DFT results

Calculations on Sr₂Bi₂O₅ (Pnma, No. 62) with PBE0 yield an average volume per atom of 19.1 A^3/atom.
Calculations on rock-salt tantalum monocarbide with vdW-DF2 yield an average volume per atom of 11.8 A^3/atom. As measured, it has a volume of 11.04 Å³/atom (diffraction).
With r2SCAN+rVV10, we obtain for holmium mononitride (Fm3̄m, No. 225) an average volume per atom of 14.1 A^3/atom. In experiments on it, the volume is 14.44 Å³/atom (diffraction).
Calculations on Cu3Au-type PdCu₃ with optB86b-vdW yield an average volume per atom of 12.6 A^3/atom. Experimentally, it has a volume of 12.56 Å³/atom (diffraction).
Calculations on Gd5Si3 (P63/mcm) with B3LYP yield an average volume per atom of 26.4 A^3/atom. When it is measured, the volume is 25.19 Å³/atom (diffraction).
Calculations on Ga₂Sn₂S₅ (Pna2₁, No. 33) with vdW-DF3-opt2 yield an average volume per atom of 23.4 A^3/atom. In the lab, it shows a volume of 23.33 Å³/atom (diffraction).
With LAK, we obtain for YCo₃B₂ (P6/mmm, No. 191) an average volume per atom of 11.3 A^3/atom. Experiment gives it a volume of 11.18 Å³/atom (diffraction).
With vdW-DF2, we obtain for cubic spinel zinc gallate an average volume per atom of 11.4 A^3/atom.
Calculations on Na2ZnGe2Se6 (I4/mcm) with BLYP yield an average volume per atom of 30.2 A^3/atom. Measurements on it find a volume of 25.62 Å³/atom (293 K, diffraction).
Calculations on barium hexaferrite (BaFe₁₂O₁₉) with r²SCAN yield an average volume per atom of 10.8 A^3/atom. When BaFe12O19 (P63/mmc) is measured, the volume is 10.55 Å³/atom (diffraction).
Calculations on RbCoF3 (Pm-3m) with r2SCAN0 yield an average volume per atom of 13.8 A^3/atom.
Calculations on KV₂O₄(IO₃)₃ (Ima2, No. 46) with rev-vdW-DF2 yield an average volume per atom of 14.8 A^3/atom. In experiments on KV2O4(IO3)3 (Ima2), the volume is 15.30 Å³/atom (293 K, diffraction).
Calculations on rock-salt barium sulphide with revPBE+D3 yield an average volume per atom of 32.1 A^3/atom. Experimentally, BaS (Fm-3m) has a volume of 32.58 Å³/atom (diffraction).
With B3LYP, we obtain for Ba₃P₃O₁₀Cl (Pca2₁, No. 29) an average volume per atom of 17.5 A^3/atom. When it is measured, the volume is 16.64 Å³/atom (293 K, diffraction).
Calculations on orthorhombic PtSi (Pnma) with HSEsol yield an average volume per atom of 14.7 A^3/atom. When it is measured, the volume is 14.79 Å³/atom (diffraction).
With optB88-vdW, we obtain for CsSmCdSe₃ (Cmcm, No. 63) an average volume per atom of 32.3 A^3/atom. In the lab, CsSmCdSe3 (Cmcm) shows a volume of 31.66 Å³/atom (153 K, diffraction).